{"formula": "NiRu", "sg": "P4/mmm", "xc": "PET-OMAD-S (machine-learned potential)", "remark": "without LO-TO splitting", "highest-frequency Γ mode without LO–TO splitting [cm-1]": 251}
{"formula": "NaCl-type calcium sulfide", "xc": "GGA-PBEsol", "remark": "without LO-TO splitting", "highest-frequency Γ mode without LO–TO splitting [cm-1]": 231, "measured": "highest zone-centre phonon = 229 cm⁻¹ (single crystal, infrared reflection)"}
{"formula": "rhombohedral yttrium oxyfluoride", "sg": "R-3m", "case": "at p = 5 GPa", "xc": "GGA-PBEsol", "remark": "without LO-TO splitting", "highest-frequency Γ mode without LO–TO splitting [cm-1]": 500}
{"formula": "Ti2Cd", "sg": "I4/mmm", "case": "+0.8% isotropic strain within the (001) plane", "xc": "GGA-PBEsol", "remark": "without LO-TO splitting", "highest-frequency Γ mode without LO–TO splitting [cm-1]": 273}
{"formula": "3C-silicon carbide", "xc": "GFN1-xTB (tight binding)", "remark": "without LO-TO splitting", "highest-frequency Γ mode without LO–TO splitting [cm-1]": 687, "measured": "highest zone-centre phonon = 797.5 cm⁻¹ (3C (zinc blende), 292 K, FTIR reflectance)"}
{"formula": "Ti2NbRu3", "sg": "P4/mmm", "xc": "PET-OMat-S (machine-learned potential)", "remark": "without LO-TO splitting", "highest-frequency Γ mode without LO–TO splitting [cm-1]": 326}
{"formula": "half-Heusler TaFeSb", "xc": "DFT-LDA", "remark": "without LO-TO splitting", "highest-frequency Γ mode without LO–TO splitting [cm-1]": 284}
{"formula": "rock-salt CaO", "sg": "Fm-3m", "case": "at 4 GPa", "xc": "DFT-LDA", "remark": "without LO-TO splitting", "highest-frequency Γ mode without LO–TO splitting [cm-1]": 313, "measured": "CaO (Fm-3m) at ambient pressure: highest zone-centre phonon = 311 cm⁻¹"}
{"formula": "A15 V3Sn", "xc": "GGA-PBEsol", "remark": "without LO-TO splitting", "highest-frequency Γ mode without LO–TO splitting [cm-1]": 264}
{"formula": "PbZnSe2", "sg": "P-4m2", "case": "lattice fixed to that of CdZnSe2", "xc": "GGA-PBEsol", "remark": "without LO-TO splitting", "highest-frequency Γ mode without LO–TO splitting [cm-1]": 267}
{"formula": "BGaAs2", "sg": "P-4m2", "xc": "PET-OMAD-S (machine-learned potential)", "remark": "without LO-TO splitting", "highest-frequency Γ mode without LO–TO splitting [cm-1]": 595}
{"formula": "InGaAlP3", "sg": "P3m1", "xc": "GFN1-xTB (tight binding)", "remark": "without LO-TO splitting", "highest-frequency Γ mode without LO–TO splitting [cm-1]": 379}
{"formula": "NaIn", "sg": "Fd-3m", "case": "+1.2% isotropic strain within the (001) plane", "xc": "MACE-MPA-0 (machine-learned potential)", "remark": "without LO-TO splitting", "highest-frequency Γ mode without LO–TO splitting [cm-1]": 160}
{"formula": "defect chalcopyrite zinc aluminum selenide", "xc": "GGA-PBEsol", "remark": "without LO-TO splitting", "highest-frequency Γ mode without LO–TO splitting [cm-1]": 373}
{"formula": "fluorite cadmium fluoride", "case": "at p = 12 GPa", "xc": "GGA-PBEsol", "remark": "without LO-TO splitting", "highest-frequency Γ mode without LO–TO splitting [cm-1]": 357, "measured": "CdF2 (Fm-3m) at ambient pressure: highest zone-centre phonon = 315 cm⁻¹ (300 K, Raman scattering)"}
{"formula": "hexagonal PtSn", "case": "at p = 6 GPa", "xc": "DFT-LDA", "remark": "without LO-TO splitting", "highest-frequency Γ mode without LO–TO splitting [cm-1]": 212}
{"formula": "W2MoC3", "sg": "P-6m2", "xc": "SevenNet-0 (machine-learned potential)", "remark": "without LO-TO splitting", "highest-frequency Γ mode without LO–TO splitting [cm-1]": 740}
{"formula": "hcp cadmium", "case": "at p = 3 GPa", "xc": "r2SCAN meta-GGA", "remark": "without LO-TO splitting", "highest-frequency Γ mode without LO–TO splitting [cm-1]": 123}
{"formula": "calcium cyanamide (CaCN2)", "sg": "R-3m", "case": "+1.5% (0001) biaxial strain, out-of-plane dimension fixed", "xc": "WC", "remark": "without LO-TO splitting", "highest-frequency Γ mode without LO–TO splitting [cm-1]": 2041, "measured": "unstrained CaCN2 (R-3m): highest zone-centre phonon = 2031 cm⁻¹ (powder, IR absorption)"}
{"formula": "nickel monoaluminide (NiAl)", "sg": "P4/mmm", "case": "lattice fixed to that of TiAl", "xc": "GGA-PBEsol", "remark": "without LO-TO splitting", "highest-frequency Γ mode without LO–TO splitting [cm-1]": 111}
{"formula": "Ba2NCl", "sg": "R-3m", "xc": "vdW-DF2", "remark": "without LO-TO splitting", "highest-frequency Γ mode without LO–TO splitting [cm-1]": 349}
{"formula": "AuInBi", "sg": "P4/nmm", "xc": "SevenNet-0 (machine-learned potential)", "remark": "without LO-TO splitting", "highest-frequency Γ mode without LO–TO splitting [cm-1]": 107}
{"formula": "half-Heusler titanium cobalt antimonide", "case": "at p = 4 GPa", "xc": "GGA-PBEsol", "remark": "without LO-TO splitting", "highest-frequency Γ mode without LO–TO splitting [cm-1]": 277, "measured": "TiCoSb (half-Heusler, F-43m) at ambient pressure: highest zone-centre phonon = 264 cm⁻¹ (300 K, Raman spectroscopy)"}
{"formula": "NiCuAl", "sg": "P3m1", "xc": "r2SCAN meta-GGA", "remark": "without LO-TO splitting", "highest-frequency Γ mode without LO–TO splitting [cm-1]": 350}
{"formula": "B1 sodium iodide", "case": "at p = 1 GPa", "xc": "PET-OMAD-S (machine-learned potential)", "remark": "without LO-TO splitting", "highest-frequency Γ mode without LO–TO splitting [cm-1]": 131, "measured": "NaI (Fm-3m): highest zone-centre phonon = 115 cm⁻¹ (film, far-infrared transmission)"}
{"formula": "TiNbC2", "sg": "P4/mmm", "xc": "GGA-PBEsol", "remark": "without LO-TO splitting", "highest-frequency Γ mode without LO–TO splitting [cm-1]": 615}
{"formula": "L12 LuPt3", "xc": "r2SCAN meta-GGA", "remark": "without LO-TO splitting", "highest-frequency Γ mode without LO–TO splitting [cm-1]": 166}
{"formula": "CaMg2Bi2", "sg": "P-3m1", "xc": "PET-OMAD-S (machine-learned potential)", "remark": "without LO-TO splitting", "highest-frequency Γ mode without LO–TO splitting [cm-1]": 231}
{"formula": "LiTlGe", "sg": "F-43m", "xc": "vdW-DF-cx", "remark": "without LO-TO splitting", "highest-frequency Γ mode without LO–TO splitting [cm-1]": 239}
{"formula": "NaNGeO", "sg": "R3m", "xc": "GGA-PBE", "remark": "without LO-TO splitting", "highest-frequency Γ mode without LO–TO splitting [cm-1]": 978}
{"formula": "AuCu3-type YSn3", "sg": "Pm-3m", "xc": "SevenNet-l3i5 (machine-learned potential)", "remark": "without LO-TO splitting", "highest-frequency Γ mode without LO–TO splitting [cm-1]": 104}
{"formula": "HfPtSi", "sg": "F-43m", "xc": "PET-OMAD-S (machine-learned potential)", "remark": "without LO-TO splitting", "highest-frequency Γ mode without LO–TO splitting [cm-1]": 266}